compound & symmetry & system & method & remark & result & observed \\
\hline
monoclinic ordered Na$_{0.5}$Li$_{0.5}$Si$_2$N$_3$ & Cm, no. 8 & - & PBEsol & - & mean electronic dielectric constant ε$_∞$ 4.268; directionally averaged long-wavelength refractive index 2.066 & - \\
Mo2SSeTe2 & P3m1 & neutral Se-on-Te antisite (site 1 of 2), 24-atom cell, from the pure elements & PET-OMat-S+D3(BJ) (machine-learned potential) & - & E$_f$ -0.71 eV & - \\
trigonal ordered In$_{0.25}$Ga$_{0.25}$Al$_{0.5}$N & P3m1, no. 156 & Mg substituting for Ga (Mg$_{Ga}$), 1 of 4 replaced & HSEsol & doubtful & total spin magnetic moment of the cell 0.000 Bohr magnetons; highest spin moment of any atom 0.112 Bohr magnetons & - \\
orthorhombic Ti$_2$HgSn & Pmmm, no. 47 & Bi substituting for Sn (Bi$_{Sn}$), 12.5% Bi doping & LDA & - & electronic DOS in a window of about ±0.4 eV centered on the Fermi energy 0.803 states/eV per atom & - \\
PAsO4 & Pnma & sheet, 2 layers & r2SCAN+D3(BJ) & - & electron affinity 4.41 eV & - \\
rhombohedral Al$_2$CTe (11$\bar{2}$0) surface & R3m, no. 160 & film 7.2 angstroms in thickness & r2SCAN & - & electron affinity 3.70 eV & - \\
monoclinic CdP$_4$ & P2$_1$/c, no. 14 & - & PBEsol & - & unit-cell edge length a 5.223 Å; lattice constant b 5.120 Å; c-axis lattice parameter 7.601 Å; volumetric mass density 3.911 g/cm3; average distance from each atom to its closest neighbor 2.273 Å; β (conventional cell) 99.17 deg & a = 5.27, b = 5.19, c = 7.66 Å (X-ray diffraction, on the paper's own axes), density = 3.9 g/cm³ (monoclinic) \\
rhombohedral ordered Al$_{0.5}$InGa$_{0.5}$O$_3$ & R3, no. 146 & - & PBE+D3(BJ) & doubtful: it includes the strain energy of another functional's geometry & formation energy -1.99 eV/atom & - \\
tetragonal ordered Hf$_{0.5}$Ti$_{0.5}$N & P4/mmm, no. 123 & neutral vacant Hf site (Va$_{Hf}$), 32-atom supercell & PBEsol & - & electronic DOS in a window of about ±0.4 eV centered on the Fermi energy 0.370 states/eV per atom & - \\
thortveitite (Sc$_2$Si$_2$O$_7$) & - & - & HSEsol & - & calculated bandgap energy 6.39 eV & - \\
tetragonal AuBr & P4$_2$/ncm, no. 138 & - & PBE+D3(BJ) & - & atomic volume 27.3 Å³/atom & volume = 28.02 Å³/atom (diffraction) \\
tetragonal NiAgIn$_4$ & I422, no. 97 & - & LDA & doubtful: it includes the strain energy of another functional's geometry & enthalpy of mixing ΔH$_{mix}$ from the I4/mcm end members AgIn$_2$ and NiIn$_2$ 55.04 meV per atom & - \\
Si$_3$N$_4$ & - & (0001) thin film, ca. 7 Å thick, outermost nitrogen exchanged for arsenic & HSE06@PBE & - & calculated E$_g$^dir 2.007 eV & - \\
tetragonal TiGaAl & I$\bar{4}$m2, no. 119 & Ni substituting for Al (Ni$_{Al}$) (next to 8 Al and 4 Ti), 1 of 8 replaced & LDA & - & electronic DOS in a window of about ±0.4 eV centered on the Fermi energy 0.471 states/eV per atom & - \\
monoclinic ordered Cd$_{0.2}$Zn$_{0.8}$O & Cm, no. 8 & - & PBEsol & - & unit-cell edge length a 5.667 Å; lattice constant b 3.272 Å; c-axis lattice parameter 13.75 Å & - \\
AlInGa2O6 & Cm & - & PBEsol & - & largest normal-mode wavenumber at the simulation cell's Brillouin-zone center 785.1 1/cm; enthalpy of mixing ΔH$_{mix}$ from the Cm end members InGaO$_3$ and AlGaO$_3$ 49.41 meV per atom & - \\
cubic CoS$_2$ & Pa$\bar{3}$, no. 205 & Se substituting for S (Se$_{S}$), 12.5% Se doping & PBEsol & - & unit-cell edge length a 5.435 Å; mean dopant-site bond length (CN = 4) 2.320 Å; change in average atomic volume 2.293 % & - \\
SnSi2CGe2 & Imm2 & (100) surface, 7.7 Å film & rev-vdW-DF2 & - & E$_{vac}$ − E$_F$ 4.96 eV & - \\
tetragonal K$_5$Sr$_2$P$_3$ & I4/mmm, no. 139 & - & PBE & - & compression modulus 20 GPa & - \\
orthorhombic ordered Hf$_{0.2}$Ti$_{0.8}$N & Immm, no. 71 & - & PET-MAD-S 1.6 (machine-learned potential) & without LO-TO splitting & highest optical phonon frequency at Γ 584 1/cm & - \\
orthorhombic PbSn$_3$O$_8$ (010) surface & Cmmm, no. 65 & film 6.9 angstroms in thickness & PBE & - & average distance from each atom to its closest neighbor 2.052 Å; vertical distance between the film's topmost and bottommost nuclei 6.465 Å; shortest interatomic distance 2.005 Å & - \\
rhombohedral CoNiCu$_4$ & R$\bar{3}$m, no. 166 & neutral Co on the Ni site (Co$_{Ni}$), pure-element reservoirs, 24-atom supercell & PET-OMat-S (machine-learned potential) & - & E$_f$ 0.66 eV & - \\
orthorhombic FeCo (010) surface & Cmmm, no. 65 & film 8.1 angstroms in thickness & PBE & - & γ$_{surf}$ 2.28 J/m^2 & - \\
ordered Sn$_{0.5}$Ge$_{0.5}$S & - & 2D slab & PBEsol & - & electron affinity 3.94 eV & - \\